{"compound": "InGa3SeS3", "space_group": "P3m1", "system": "-3% uniaxial strain along [0001]", "method": "GW (G0W0@PBE)", "computed band-gap energy [eV]": 1.8}
{"compound": "SnMg2SiSb4", "space_group": "I-4", "method": "rev-vdW-DF2", "computed band-gap energy [eV]": 0.6}
{"compound": "δ-TiN", "system": "uniaxial [111] strain of -0.8%", "experimental value": "unstrained TiN (rock-salt (B1), Fm-3m): band gap = 0 eV (a metal, no gap)", "method": "r²SCAN", "computed band-gap energy [eV]": 0.0}
{"compound": "Sb2Se3", "space_group": "Pnnm", "experimental value": "Sb2Se3 (orthorhombic, Pnma): band gap = 1.2 eV (0 K, approximate)", "method": "HSE06@PBE", "computed band-gap energy [eV]": 0.7}
{"compound": "wurtzite GaN", "space_group": "P63mc", "experimental value": "band gap = 3.4 eV (wurtzite, optical)", "method": "GW (G0W0@LDA)", "computed band-gap energy [eV]": 3.3}
{"compound": "otavite (CdCO3)", "system": "biaxial ε∥ = +4.5%, (0001) plane", "method": "MS2", "computed band-gap energy [eV]": 2.7}
{"compound": "Hg2SeTe", "space_group": "P3m1", "method": "PBE0", "computed band-gap energy [eV]": 0.0}
{"compound": "SnO2", "space_group": "P4_2/nmc", "system": "cell parameters taken from ZrO2", "experimental value": "unstrained SnO2 (rutile, P42/mnm): band gap = 3.8 eV (powder, UV-vis-NIR diffuse reflectance)", "method": "GGA-PBE", "computed band-gap energy [eV]": 1.0}
{"compound": "TaGeSi", "space_group": "I4mm", "experimental value": "TaGeSi (phase not stated): band gap = 0 eV (metallic, no gap)", "method": "GGA-PBEsol", "computed band-gap energy [eV]": 0.0}
{"compound": "SnInCuO4", "space_group": "Pmc2_1", "system": "2.5 GPa", "method": "r²SCAN", "computed band-gap energy [eV]": 0.0}
{"compound": "Pb2ZrTiO6", "space_group": "P4mm", "system": "-1.5% biaxial strain in the (001) plane", "method": "mBJ+SOC", "computed band-gap energy [eV]": 3.1}
{"compound": "WIrO5", "space_group": "Amm2", "method": "rSCAN", "computed band-gap energy [eV]": 0.0}